Compound  Symmetry  System  Functional  Remark  Calculated band-gap energy [eV]  expt.
InAl2Ga3Te3Se3  Cm, #8  -  r2SCAN+D3(BJ)  -  1.38  -
Sc2Ru3Al(010) surface  Cmmm, #65  6.6 Å thick film  DFT-r2SCAN  -  0.00  -
Nb2W3Mo4(11-20) surface  P-3m1, #164  6.7 Å thick film  DFT-HSE06  -  0.00  -
MgCdPbHgSe4  I-4, #82  -  evGW0@r2SCAN  -  2.06  -
BaPdGe2  R-3m  -  HSE12s  -  0.00  -
BiInS3  Pnma, #62  -  GW (G0W0 from r2SCAN)  -  2.33  BiInS3 (Pnma): band gap 1.3 eV (film, 500 nm, optical absorption)
Ta3AgAu  I4mm, #107  -  DFT-PBEsol  doubtful: it relaxed to a cell whose proportions differ from the given one's by over 8%  0.00  -
AsSBr  P21/m  sheet, 1 layer  HSE06+D3  -  2.26  bulk AsSBr (phase not stated): band gap 2.5 eV (temperature dependence of conductivity)
RuNi2Al3(101) surface  P4/mmm, #123  11.2 Å thick film  DFT-HSE06  -  0.00  -
AuCoO2  P63/mmc, #194  -  DFT-r2SCAN  -  0.61  -
Zr4ZnSb(101) surface  P4/mcc, #124  6.5 Å thick film  DFT-r2SCAN  -  0.00  -
BaNi2SnSb  P4/nmm  (100) surface, 6.8 Å film  BEEF-vdW  -  0.00  -
Ba2SrMnS6  Fm-3m, #225  -  OFR2  -  0.00  -
Hf3TiIn  Cmcm, #63  -  GAM  -  0.00  -
Sc4ZrNi5(101) surface  P4/mmm, #123  12.2 Å thick film  HSE12s  -  0.00  -
Ag2CdP2S6  C2/c, #15  2D sheet, N = 2 layers  HSE06+D3  -  3.08  bulk Ag2CdP2S6 (C2/c): band gap 2.49 eV (298 K, diffuse reflectance)
Ti2RuAl3  P63/mmc, #194  -  HISS+SOC  -  0.00  -
Y2Pd5Si2  P4/mmm  -  DFT (LDA)  -  0.00  -
Ca2AuO2Br(11-20) surface  R-3m, #166  3.8 Å thick film  HISS+SOC  -  3.76  -
MgCdSe2  I-42d, #122  -  DSH  -  3.14  -
BaSrSn2O4  Pmm2  -  DFT-HSE06  -  2.00  -
Fe5Ni6Ge  -  (001)-oriented slab, ca. 10 Å thick, in the ordered crystal's own setting  GAM  -  0.00  -
AgSnSb  F-43m, #216  -  DFT-HSE06  -  0.00  -
AgCdInSe3(010) surface  Cm, #8  4.3 Å thick film  HSE12s  -  2.44  -
Au  Im-3m  -  GW (G0W0 from PBEsol)  -  0.00  Au (Fm-3m): band gap 0 eV (a metal, no gap)
Nb4Mn5Al  P4/mmm, #123  -  PBEsol+DMFT  -  0.00  -
Ag2ZnSiO4  I-4  (100) surface, 7.4 Å film  MS0  -  1.02  -
MnAgIn2Se4  I-42m, #121  -  AM05  -  0.00  -
VMo4  C2/m  -  HSEsol+SOC  -  0.00  -
CdGeO3(001) surface  C2/c, #15  10.5 Å thick film  mBEEF  -  1.90  -
CaMg3Cu3(0001) surface  P63/m, #176  4.2 Å thick film  HSE03  -  0.00  -
RbTlS(110) surface  C2/m, #12  16.8 Å thick film  DFT-HSE06  -  1.96  -